Calculated properties

(100) Ga₂AlSbAs₂ surface [Imm2], film 4.1 angstroms in thickness by DFT (PBEsol) → surface energy σ 0.6 J m-2
HfZrS₄ [C2/m], two-dimensional crystal, 1 monolayer by optB88-vdW → E_vac − E_VBM 6.7 eV
tungsten sulfoselenide (WSeS) [C2/m], two-dimensional crystal, 3 layers thick by PBE+D3(BJ) → cleavage energy Ecl 0.6 J m-2
(010) TiCoSi surface [Pnma], film 5.5 angstroms in thickness by DFT (PBEsol) → surface energy σ 2.8 J m-2
pyrite-type SnO2 [Pa-3], (001) surface, 10.2 Å film by HSE06@PBE → E_vac − E_VBM 8.6 eV [lab value: SnO2 (rutile, P42/mnm): ionisation energy 8.5 eV]
(112̄0) PbSnO₂ surface [R3m], film 7.6 angstroms in thickness by DFT (PBE) → calculated energy band gap 1.4 eV
(010) β-TaNO surface, film 7.6 angstroms in thickness by HSE06@PBE → calculated smallest direct gap 1.802 eV [lab value: bulk TaNO (P21/c): smallest direct gap 2.67 eV (powder, optical)]
InGaNAs [R3m], neutral antisite In on the As sublattice, 28-atom supercell, elemental reference states by DFT (PBE) → formation enthalpy 2.2 eV
Cs₄HfZrI₁₂ [R3̄m], neutral I vacancy defect (next to 1 Zr), 36-atom supercell, elemental reference states by DFT (PBEsol) → formation enthalpy 2.4 eV
CoPd [R3̄m] by PET-OMat-S (machine-learned potential) → volume per atom 13 A^3/atom
WCr₂P₃ [P6̄m2], Pb atom occupying a Cr lattice site, substituted fraction x = 1/8 by rVV10 (remark: doubtful: it includes the strain energy of another functional's geometry) → substitution energy 5.9 eV
GeSi₃ [Pmm2], P atom occupying a Si lattice site (site 2 of 3), in-plane biaxial strain of +1%, (100) orientation (pseudocubic {110}), 1-in-24 substitution by DFT (PBEsol) → unit-cell edge length a 3.849 Å, b-axis length 3.917 Å, cell length c 5.534 Å, average distance from the dopant site to its 4 nearest neighbors 2.353 Å, ΔV/V (per-atom volumes) -0.624 %
Al₄P₃Sb [R3m] by DFT (PBEsol) → DOS within ~0.2 eV of EF 0.047 states/eV per atom
Al₅CuNi₄ [C2/m] by DFT (PBE) → formation energy per atom -0.5 eV/atom
AlB2-type VB2 [P6/mmm], neutral N interstitial, 24-atom cell by DFT (r2SCAN) → DOS within ~0.4 eV of EF 0.367 states/eV per atom
NbTi₃O₈ [Pmm2], neutral O vacancy defect (site 2 of 6), periodic cell with 24 atoms by DFT (PBE) → DOS within ~0.4 eV of EF 0.383 states/eV per atom
(112̄0) Be₂BiI surface [P3m1], film 8.2 angstroms in thickness by DFT (PBEsol) (remark: doubtful: the cells may differ in a second way, such as a distortion that only some of them made, so their differences needn't come from the stated change) → calculated energy band gap 0.4 eV
BaSrNiAsO₆ [F4̄3m], neutral Ba vacancy defect, periodic cell with 40 atoms by DFT (PBEsol) → average outward movement of the atoms coordinating the defect site 0.050 Å, maximum host-atom displacement 0.103 Å
Ba₂SrTi₃O₉ [Amm2], neutral O vacancy defect (site 1 of 6), periodic cell with 30 atoms by DFT (PBEsol) (remark: doubtful: the moment doesn't fit the electron count, so bands are partly filled on this k-mesh) → total spin magnetic moment of the cell 1.149 μB, largest atomic spin magnetic moment 0.129 μB
TeO2, (001) film, about 9 Å thick, with Si for the outermost Te by DFT (PBE) → calculated smallest direct gap 2.791 eV
(100) Sr₂ZrSnO₆ surface [P4/mbm], film 5.8 angstroms in thickness by HSE03 → calculated smallest direct gap 4.042 eV
ZrTiO4 [Pmc21], Cl substituting for O (next to 1 Ti and 2 Zr), 1 in 16 by WC → calculated maximum gap around the Fermi energy 2.607 eV, calculated electronic gap between occupied and empty levels 0.130 eV [lab value: undoped ZrTiO4 (alloy, Pbcn): band gap 3.65 eV (diffuse reflectance at room temperature)]
MgCdSTe [R3m], In atom occupying a Cd lattice site, substituted fraction x = 1/7 by DFT (PBEsol) → unit-cell edge length a 4.342 Å, cell length c 21.09 Å, average distance from the dopant site to its 4 nearest neighbors 2.692 Å, ΔV/V (per-atom volumes) 1.243 %
La3Sc2InN6 [P3m1] by DFT (PBE) → unit-cell edge length a 3.513 Å, cell length c 17.09 Å